Calculated properties

According to r²SCAN+U, CoThF₆ (space group No. 148) has a volume per atom of 16 Å3/atom.

At the rev-vdW-DF2 level, AuTeBr7 (space group P1) shows a volume per atom of 33 Å3/atom.

At the r²SCAN+U level, CoFeF₆ (space group No. 10) shows a volume per atom of 14 Å3/atom.

At the r²SCAN+rVV10 level, Cu₂SiTe₃ (space group No. 9) shows a volume per atom of 26 Å3/atom.

According to HSE, Mg₂BeN₂ (space group No. 72) has a volume per atom of 9 Å3/atom.

At the GGA-PBE level, AgBa₂TeO₆ (space group No. 87) shows a volume per atom of 15 Å3/atom.

At the r²SCAN level, NaCa₄(BO₃)₃ (space group No. 40) shows a volume per atom of 12 Å3/atom. Measurements on NaCa4(BO3)3 (Ama2) find a volume of 11.50 Å³/atom (295 K, diffraction).

At the r²SCAN level, Mo₃As (space group No. 223) shows a volume per atom of 15 Å3/atom.